First-principles data

Pt3TeS2Se3 in Cm, sheet, 3 layers by HSE12 (remark: doubtful) => valence band maximum below the vacuum level 4.90 eV
monoclinic Hf1 S2 Se2 Ti1 in P2/m, nanosheet, 1 layer by r²SCAN => valence band maximum below the vacuum level 5.78 eV
orthorhombic Ag2 Ba1 Hf1 Se4 in I222, (100) surface plane, 10.0 Å film by r²SCAN => valence band maximum below the vacuum level 5.79 eV
Cd2Zn3Se5 in I-4m2, (100) surface, 4.1 Å film by HSE06 => valence band maximum below the vacuum level 6.20 eV
Zr2N2O in I4/mmm, (101) surface, 7.5 Å film by PBEsol => valence band maximum below the vacuum level 4.98 eV
monoclinic Cr1 F6 In1 Sc1 in C2, (100) surface plane, 5.8 Å film by HSE06 => valence band maximum below the vacuum level 5.85 eV
monoclinic O2 Y1 in C2/m, (010) surface plane, 7.4 Å film by vdW-DF2 => valence band maximum below the vacuum level 4.55 eV
rhombohedral Ba1 Br1 P1 Sr1 in R3m, (11-20) surface plane, 9.0 Å film by LDA => valence band maximum below the vacuum level 3.49 eV
Cd2Zn3S2Se3 in Imm2, (100) surface, 8.0 Å film by HSE06 => valence band maximum below the vacuum level 6.30 eV
orthorhombic O1 Zn1 in Pnma, (100) surface plane, 19.8 Å film by LDA => valence band maximum below the vacuum level 6.14 eV [experiment: O1 Zn1 (P63mc): ionisation energy = 7.3 eV (n-type, photoelectric emission)]
rhombohedral Ag1 Ga1 Te2 in R3m, (11-20) surface plane, 11.1 Å film by PBEsol => valence band maximum below the vacuum level 4.78 eV
rhombohedral S2 Zr1 in R-3m, nanosheet, 3 layers by HSE06+D3 => valence band maximum below the vacuum level 7.06 eV [experiment: S2 Zr1 (P-3m1): ionisation energy = 6.9 eV (single crystal, (001) face, photoemission threshold)]
orthorhombic Au3 K1 Sn3 in Pmmn, (100) surface plane, 4.7 Å film by HSE12s => valence band maximum below the vacuum level 3.54 eV
Bi4Sb2SeTe8 in Cm, sheet, 1 layer by rev-vdW-DF2 (remark: doubtful) => valence band maximum below the vacuum level 5.47 eV
tetragonal ordered In0.4Al0.6Sb in I-4m2, (100) surface plane, 8.9 Å film by LDA => valence band maximum below the vacuum level 4.91 eV
monoclinic Ag3 Cs1 Se2 in C2/m, (100) surface plane, 22.8 Å film by sX-LDA => valence band maximum below the vacuum level 4.43 eV
orthorhombic In1 Li1 S2 in Pna2_1, (100) surface plane, 3.4 Å film by HSE06 => valence band maximum below the vacuum level 6.82 eV
Hg1 O2 Sr1, thin film exposing the (11-20) face, about 12 Å thick, with Zn for the outermost Hg by HSE06 => valence band maximum below the vacuum level 5.33 eV
Sn2TeS6 in P-31m, sheet, 2 layers by revTPSS => valence band maximum below the vacuum level 6.03 eV
monoclinic Cd1 S2 Se2 Zn3 in Cm, (010) surface plane, 7.9 Å film by HSE06 => valence band maximum below the vacuum level 6.52 eV
trigonal F6 Ni1 Sn2 in P-3, nanosheet, 1 layer by r2SCAN+rVV10 => valence band maximum below the vacuum level 7.04 eV
PbSnSe2 in P4/nmm, (100) surface, 6.5 Å film by rev-vdW-DF2 => valence band maximum below the vacuum level 4.41 eV
cubic Cl6 Cs2 Se1 in Fm-3m, (110) surface plane, 10.9 Å film by optB88-vdW => valence band maximum below the vacuum level 6.61 eV
orthorhombic Al4 As3 In1 Sb2 in Imm2, (010) surface plane, 8.4 Å film by HSE06 => valence band maximum below the vacuum level 5.33 eV
tetragonal Ag2 Mg1 Se4 Ti1 in I-4, (100) surface plane, 8.9 Å film by PBEsol => valence band maximum below the vacuum level 5.95 eV
triclinic Ca1 Nb1 O4 in P-1, (110) surface plane, 7.5 Å film by PBEsol => valence band maximum below the vacuum level 5.86 eV
monoclinic Al1 N5 Sc2 Y2 in C2/m, (100) surface plane, 18.8 Å film by HSE12s => valence band maximum below the vacuum level 2.90 eV
thortveitite-type Sc2Ge2O7, (110) surface plane, 10.3 Å film by LDA => valence band maximum below the vacuum level 7.63 eV
tetragonal Ag1 B1 O4 Zn2 in I-42m, (100) surface plane, 11.8 Å film by LAK => valence band maximum below the vacuum level 6.71 eV
tetragonal As1 Ca1 K1 in P4/nmm, (100) surface plane, 7.6 Å film by TASK => valence band maximum below the vacuum level 3.25 eV
alpha-LiIO3, (10-10) surface plane, 14.0 Å film by vdW-DF-C09 => valence band maximum below the vacuum level 6.36 eV
Si2CGe in Cm, (010) surface, 6.6 Å film by r²SCAN => valence band maximum below the vacuum level 4.92 eV